Simulation summary

When monoclinic AlLu₃C₂F₄ (Cm, monoclinic) is calculated with PET-MAD-S 1.6 (machine-learned potential), the volume is 13.3 Å³ per atom.
We ran LDA on monoclinic In₃BN₂SbP (Cm, monoclinic) and found that its volume is 18.1 Å³ per atom.
When monoclinic CdHg₂STe₂ (Cm, monoclinic) is calculated with PBEsol, the volume is 31.0 Å³ per atom.
We ran PBEsol0 on Ca6ZrSe8 (Fm-3m) (at 1 GPa) and found that its volume is 26.0 Å³ per atom.
We ran HSE06 on AlCu₂Mn Heusler alloy and found that its volume is 13.6 Å³ per atom. When it is measured, the volume is 13.17 Å³/atom (diffraction).
We ran PBEsol on Rb2ZrCl6 (P-3m1) and found that its volume is 28.2 Å³ per atom. As measured, Rb2ZrCl6 (Fm-3m) has a volume of 29.29 Å³/atom (diffraction).
We ran Stillinger-Weber (force field) on 4H-zinc(II) sulfide (P6₃mc, hexagonal) (+1.6% axial strain in the [0001] direction) and found that its volume is 19.9 Å³ per atom. Measurements on unstrained ZnS (4-layer polytype, P63mc) find a volume of 19.81 Å³/atom (diffraction).
When tetragonal Mg₄SrGe₃ (P4/mmm, tetragonal) is calculated with PBEsol, the volume is 22.3 Å³ per atom.
We ran PET-MAD-S 1.6 (machine-learned potential) on rhombohedral In₅PAs₂Sb₂ (R3m, rhombohedral) and found that its volume is 30.3 Å³ per atom.
When Cd3Hg2SeTe4 (R3m) (-0.8% biaxial strain in the (10-10) plane) is calculated with r2SCAN, the volume is 33.8 Å³ per atom.
We ran r2SCAN-L on B2 rhodium aluminide and found that its volume is 13.3 Å³ per atom.
We ran r2SCAN+rVV10 on orthorhombic SnNbTa₂S₈ (Pmm2, orthorhombic) and found that its volume is 20.6 Å³ per atom.
We ran PET-OMat-S (machine-learned potential) on orthorhombic Pt₂Mo (Immm, orthorhombic) (-0.5% axial strain in the [100] direction) and found that its volume is 15.3 Å³ per atom. As measured, unstrained Pt2Mo (Immm) has a volume of 14.77 Å³/atom (diffraction).
We ran SevenNet-0 (machine-learned potential) on monoclinic AgLi₃Ge₂O₆ (P2₁, monoclinic) and found that its volume is 12.4 Å³ per atom.
We ran PET-OMAD-S+D3(BJ) (machine-learned potential) on trigonal Ga₇InSe₆S₂ (P3m1, trigonal) (at 0.5 GPa) and found that its volume is 22.4 Å³ per atom.
We ran SCAN+rVV10 on cubic GaIr₂Sc (Fm3̄m, cubic) ((110) plane strained biaxially by -2%) and found that its volume is 14.2 Å³ per atom.
When hexagonal VMoTe₄ (P6̄m2, hexagonal) (-4.5% axial strain in the [11̄00] direction) is calculated with r2SCAN+rVV10, the volume is 25.3 Å³ per atom.
We ran PBEsol on monoclinic SrAsPN₄ (Cc, monoclinic) and found that its volume is 13.2 Å³ per atom.
We ran r2SCAN on TaW3N4 (Amm2) and found that its volume is 10.3 Å³ per atom.
When orthorhombic Pd₅Mn (Cmmm, orthorhombic) is calculated with PET-OMat-S (machine-learned potential), the volume is 15.2 Å³ per atom.
We ran r2SCAN+rVV10+SOC on orthorhombic titanium monosilicide (Cmcm, orthorhombic) and found that its volume is 14.7 Å³ per atom.
We ran LDA on tetragonal TiZrSi (I4/mmm, tetragonal) ((001) plane strained biaxially by -1.2%) and found that its volume is 16.4 Å³ per atom.
We ran HSE06 on cubic Fe₂TiSi (Fm3̄m, cubic) and found that its volume is 11.1 Å³ per atom.
We ran r2SCAN+D3(BJ) on hexagonal zirconium(IV) sulfide (P6₃mc, hexagonal) (+2.4% axial strain in the [0001] direction) and found that its volume is 23.5 Å³ per atom.
We ran r2SCAN+D4 on tetragonal Au₃AsTe₄ (I4̄2m, tetragonal) ((001) plane strained biaxially by +1.5%) and found that its volume is 30.4 Å³ per atom.
We ran WC on trigonal Ga₃AlP₂As₂ (P3m1, trigonal) (at 4 GPa) and found that its volume is 20.8 Å³ per atom.
We ran r2SCAN+D3(BJ) on ZrPtSe2Te2 (Pm) and found that its volume is 25.6 Å³ per atom.
We ran r2SCAN on Ba2TiMnSe6 (P-3m1) (remark: not the ground state) and found that its volume is 26.0 Å³ per atom.
We ran HISS on monoclinic Al₄GaAs₅ (Cm, monoclinic) and found that its volume is 22.6 Å³ per atom.
When trigonal ZnMgS₂ (P3m1, trigonal) is calculated with PBEsol, the volume is 20.8 Å³ per atom.
We ran r2SCAN on orthorhombic Li₃ClI₂ (Imm2, orthorhombic) ((001) plane strained biaxially by +1.5%) and found that its volume is 28.5 Å³ per atom.
We ran PBEsol on TiTaWPt (P4mm) and found that its volume is 15.9 Å³ per atom.